Simulation summary

BeBrCl (Pbam); DFT (LDA); cell volume per atom: 22 Å^3/atom
Sr2TiPbO6 (P4/mmm); DFT-PBEsol; electron effective mass m*: 0.21 m0
ordered Hf0.5Zr0.5S2 (P2/m); PBE+D3(BJ); cell volume per atom: 22 Å^3/atom
YSc4N5 (R-3m), -0.8% biaxial strain parallel to (10-10); DFT-PBEsol; a: 3.218 Å; c: 39.06 Å; crystal density: 4.847 g/cm³; mean nearest-neighbor separation: 2.250 Å; smallest first-neighbour distance of yttrium: 2.343 Å; maximum distance from Y to its first-shell neighbors: 2.351 Å
iron trichloride, sheet; DFT-r2SCAN; max. atomic spin moment ms: 3.978 μ_B
4H-Ge (P63/mmc); GFN1-xTB (tight binding); G_Hill: 31.92 GPa; VRH Young's modulus: 83.10 GPa; ΔE (vs. P43212 phase): -155.2 meV atom⁻¹; Poisson's ratio νH in the Hill approximation: 0.302; Vickers hardness (empirical model): 4.820 GPa; speed of sound (longitudinal, polycrystalline): 4.764 km s⁻¹ [lab value: Ge (Fd-3m): shear modulus = 56.4 GPa (isotropic-solid value), Young's modulus = 132 GPa, longitudinal speed of sound = 5.4 km/s; Ge (diamond cubic, Fd-3m): Poisson's ratio = 0.278 (125 to 375 K); Ge (diamond, Fd-3m): Vickers hardness = 780 kgf/mm²]
WSSe (P-3m1), ε_[11-20] = +2%, uniaxial; GFN1-xTB (tight binding); cell volume per atom: 18 Å^3/atom
PbTiN2 (R-3m), at 15 gigapascals; WC; average DOS within approximately ±0.2 eV of the Fermi level: 0.135 states/eV per atom
zircon-type scandium(III) phosphate (I4_1/amd), [110] axis strained by +1.5%, remaining dimensions unchanged; DFT-PBEsol; lowest optical-branch frequency at the BZ center (negative for an imaginary mode): 125.5 cm^-1; ε∞ (isotropic average): 3.831; zero-frequency electronic refractive index (directional average): 1.957
SbNbS4 (P-6m2), +1% biaxial strain parallel to (0001); PBE+D3(BJ) (remark: without LO-TO splitting); highest-frequency Γ mode without LO–TO splitting: 365 cm^-1
GeHf2C2Sn (P3m1); DFT-PBE; ΔEf: 0.1 eV per atom
In2S2Se (Cc), -4.5% biaxial strain in the (001) plane, other dimensions held; RPBE; calculated smallest direct gap: 0.969 eV
cubic CsPbCl3 (Pm-3m); PBE+D3; ΔEf: -1.7 eV per atom
AlBNSb (Cm); vdW-DF-cx; cell volume per atom: 16 Å^3/atom
SnCdTe2 (R3m); HSE06@PBE (remark: doubtful: the gap is so narrow that the bands may be crossed or inverted); calculated band gap: 0.1 eV
ordered Mg0.5Zn0.5O (P4/mmm), ε_[100] = +1%, uniaxial; DFT (LDA); elastic strain energy: 0.716 meV atom⁻¹; longitudinal stress in uniaxial tension (+) or compression (−): 2.677 GPa
Ga2AlAs2Sb (I-4m2), +1% biaxial strain parallel to (001); PET-MAD-S 1.6 (machine-learned potential); cell volume per atom: 25 Å^3/atom
MgZn5Se3Te3 (P3m1), shear strain of +2.25% between the [11-20] and [0001] directions; DFT-PBEsol; electron effective mass m*: 0.12 m0
Mn2AuPdNi4 (Pmmm); DFT (LDA); average DOS within approximately ±0.2 eV of the Fermi level: 0.937 states/eV per atom; electron spin polarization in an energy window around EF: -9.16 %; max. atomic spin moment ms: 3.316 μ_B
delafossite PdCoO2 (R-3m), +1% biaxial strain parallel to (0001); DFT (LDA); a: 2.815 Å; c: 17.39 Å; crystal density: 8.238 g/cm³; mean nearest-neighbor separation: 1.897 Å; smallest first-neighbour distance of cobalt: 1.875 Å; maximum distance from Co to its first-shell neighbors: 1.875 Å [lab value: unstrained PdCoO2 (delafossite 3R, R-3m): a = 2.831, c = 17.746 Å (hexagonal setting, powder X-ray diffraction)]
BaMnWSnO6 (F-43m); DFT-PBE (remark: doubtful: it includes the strain energy of another functional's geometry); ΔEf: -2.1 eV per atom
Hf2ZrNb2N5 (R-3m), +2% biaxial strain parallel to (0001), zero out-of-plane strain; MACE-MPA-0 (machine-learned potential); elastic strain energy: 16.10 meV atom⁻¹; mean in-plane normal stress in the tension-positive convention: 10.57 GPa
BiInSb4Te9, sheet; DFT-PBE (remark: doubtful); CBM depth below vacuum: 4.3 eV
Lu2Hf2Ni3As8 (P-4m2); DFT-PBE; a: 3.881 Å; c: 17.67 Å